Within PET-OMat-S (machine-learned potential), In$_4$AlGaSb$_6$ (space group P3m1) ((1,1) superlattice) is found to have a V/N of 34.4 Å^3/atom.
Ta$_3$Nb$_3$As$_2$P$_4$ (space group Imm2) ((1,1) superlattice) was studied in DFT-PBE, where its V/N equals 16.5 Å^3/atom.
Within DFT-PBEsol, LaScTaNbO$_8$ (space group I$\bar{4}$) ((1,1) superlattice) is found to have a V/N of 12.2 Å^3/atom.
Within SevenNet-0 (machine-learned potential), SnC (space group P63mc) is found to have a V/N of 16.4 Å^3/atom.
Within SevenNet-0 (machine-learned potential), FeCuNi$_2$ (space group P2/m) is found to have a V/N of 11.2 Å^3/atom.
Mg$_2$Zn$_2$S$_2$SeTe (space group P1) ((2,2) superlattice) was studied in PET-MAD-S 1.6 (machine-learned potential), where its V/N equals 24.2 Å^3/atom.
SnSi$_2$GeO$_8$ (space group P$\bar{4}$m2) ((1,1) superlattice) was studied in rigid-ion Morse (force field), where its V/N equals 20.6 Å^3/atom.
Within SevenNet-0 (machine-learned potential), InAlO$_3$ (space group Cm) is found to have a V/N of 11.8 Å^3/atom.
CaBrCl (space group P21212) (2 + 2 superlattice) was studied in DFT-r2SCAN, where its V/N equals 30.6 Å^3/atom.
Hf$_5$Ti$_5$Nb$_2$ (space group Pm) ((1,1) superlattice) was studied in PET-OMAD-S (machine-learned potential) (remark: doubtful: it relaxed to a cell whose proportions differ from the given one's by over 8%), where its V/N equals 18.9 Å^3/atom.
CoNiSi$_4$ (space group P4/nmm) ((2,2) superlattice) was studied in GFN1-xTB (tight binding), where its V/N equals 14.3 Å^3/atom.
Within DFT-r2SCAN, CdHgZn$_2$S$_2$Se$_2$ (space group P3m1) ((2,2) superlattice) is found to have a V/N of 24.2 Å^3/atom.
Within DFT (LDA), Pd (space group Fm-3m) is found to have a V/N of 14.2 Å^3/atom. Experimentally, Pd (Fm-3m) has a volume of 14.71 Å³/atom (diffraction).
Within DFT (LDA), HfSeS (space group P3m1) (1 + 1 superlattice) is found to have a V/N of 22.0 Å^3/atom.
Within DFT-PBE, Au (space group Fm-3m) is found to have a V/N of 18.0 Å^3/atom. In the lab, it shows a volume of 16.96 Å³/atom (diffraction).
Within DFT (LDA), WMoSe4 (space group P-6m2) is found to have a V/N of 19.4 Å^3/atom.